tetragonal NaLiRaSnSe4 (I-4), -2.4% (001) biaxial strain
functional: DD-r2SCANH
theoretical band gap: 3.6 eV

tetragonal BaMgNi5P2 (P4/mmm), under uniaxial strain of -0.5% in the [110] direction
functional: PBEsol+DMFT
largest lasting moment of a d shell in the paramagnet: 0.099 μB
largest instantaneous moment of a d shell: 0.973 μB
mass enhancement of the quasiparticles: 1.372

monoclinic Ni4Au2Ag3 (C2/m)
functional: HSE
remark: doubtful
volume: 15 Å³ per atom

rhombohedral CoIn2GeO6 (R3)
functional: CHGNet 0.3.0 (machine-learned potential)
volume: 12 Å³ per atom

triclinic C34H20F4O2 (P-1), pressure: 3 GPa
functional: rVV10
remark: without LO-TO splitting
top optical phonon: 3174 cm⁻¹

orthorhombic C7Cl9N (Fdd2)
functional: vdW-DF-cx
remark: doubtful: it includes the strain energy of another functional's geometry
energy of formation: -0.1 eV per atom

cubic Ti6In2C (Fm-3m)
functional: BEEF-vdW
remark: doubtful: it includes the strain energy of another functional's geometry
energy of formation: -0.3 eV per atom

Ti2VIr2CoAl2 (I-4)
functional: BEEF-vdW
net moment: 0.4 μB per atom

tetragonal Cu2ZnVS4 (I-4)
functional: PET-OMat-S (machine-learned potential)
elastic constant C44: 31.95 GPa
Poisson's ratio (Hill average): 0.361
longitudinal speed of sound in a polycrystal: 5.136 km/s
transverse speed of sound in a polycrystal: 2.394 km/s
elastic Debye temperature: 301.8 K

trigonal NbW3SSe7 (P3m1)
functional: HSE06+D3(BJ)
theoretical band gap: 0.0 eV

stannite Cu2CdGeSe4
functional: PBEsol+D3(BJ)
energy of formation: -0.2 eV per atom

tetragonal La2AsBi (P4/mmm), with the lattice vectors of Y2AsBi
functional: HSE
density of states within about 0.2 eV of the Fermi level: 0.075 states/eV per atom

TaWV2C4 (C2/m)
functional: BEEF-vdW
energy of formation: -0.3 eV per atom

rhombohedral GeSbTe3 (R3m), (0001)-plane biaxial strain: +4.5%, cell clamped out of plane
functional: r2SCAN+rVV10
remark: doubtful
energy relative to the unstrained cell: 34.43 meV/atom

rhombohedral ZnO (R3m), -2% (10-10) biaxial strain
functional: HSE
volume: 12 Å³ per atom
experimental value: unstrained ZnO (P63mc): volume 11.90 Å³/atom (298 K, diffraction)

δ′-NbN
functional: LAK
density of states within about 0.2 eV of the Fermi level: 0.165 states/eV per atom
mean Fermi velocity: 4.500 10⁵ m/s

lonsdaleite Si, sheared by +0.75% between the [11-20] and [0001] axes
functional: GFN1-xTB (tight binding)
hole mass (harmonic mean over directions): 0.379 m_e
energy relative to the unstrained cell: 0.135 meV/atom
shear stress: 0.260 GPa
experimental value: unstrained Si (Fd-3m): hole mass 0.49 m_e (300 K)

LaInOSe2 (Aem2)
functional: r²SCAN
energy of formation: -2.1 eV per atom

CdMg4Se3Te2 (Cm)
functional: HISS
volume: 29 Å³ per atom

thiourea (CH4N2S) (Pnma), pressure: 3 GPa
functional: r2SCAN+D3(BJ)
lattice constant a: 6.781 Å
lattice constant b: 8.034 Å
lattice constant c: 5.265 Å
density: 1.763 g/cm³
mean distance to the nearest neighbour: 1.140 Å
shortest distance from N to its first shell of neighbours: 1.012 Å
experimental value: CH4N2S (Pnma): a = 7.657, b = 8.588, c = 5.485 Å (diffraction, on the paper's own axes)

orthorhombic FeCo4Ni3 (Pmm2)
functional: GGA-PBEsol
bulk modulus: 233 GPa

rhombohedral PtWS4 (R-3m)
functional: HSE
density of states within about 0.2 eV of the Fermi level: 0.115 states/eV per atom

tetragonal Pt3AgZn2 (P4/mmm)
functional: r²SCAN
lattice constant a: 2.854 Å
lattice constant c: 10.96 Å
density: 15.33 g/cm³
mean distance to the nearest neighbour: 2.670 Å

tetragonal UPdAs2 (P4/nmm)
functional: r²SCAN
remark: doubtful
energy of formation: -0.8 eV per atom

orthorhombic ZnSiN2 (Pna2_1)
functional: v2-sregTM
onset of strong absorption (10 per μm): 4.901 eV
reflectance at 589 nm: 15.58 %
refractive index at 589 nm: 2.304
extinction coefficient at 589 nm: 0.000
refractive index at 193 nm: 2.887
extinction coefficient at 193 nm: 1.141
experimental value: ZnSiN2 (Pna21): refractive index 2.18 (film, at 676.4 nm, in the basal plane, TM guided mode, assumed to be n_y)

cubic perovskite BaZrO3
functional: GGA-PBEsol
volume: 15 Å³ per atom
experimental value: volume 14.73 Å³/atom (diffraction)

orthorhombic Ga2SiSe (Fdd2)
functional: r²SCAN
volume: 23 Å³ per atom

Fe4Ga3Ge (P4/mmm)
functional: optB86b-vdW
net moment: 0.2 μB per atom

rhombohedral MgCd6Te7 (R3m)
functional: B1WC
theoretical band gap: 1.6 eV

monoclinic Ag2Sb2MnSe6 (C2/c)
functional: MACE-MPA-0 (machine-learned potential)
bulk modulus: 23 GPa

monoclinic ZrNbSe4 (P2/m), under uniaxial strain of +3% in the [001] direction
functional: HSE
density of states within about 0.2 eV of the Fermi level: 0.298 states/eV per atom

AlMo5 (Cmmm), -1.5% biaxial strain in the (010) plane
functional: HSEsol
volume: 15 Å³ per atom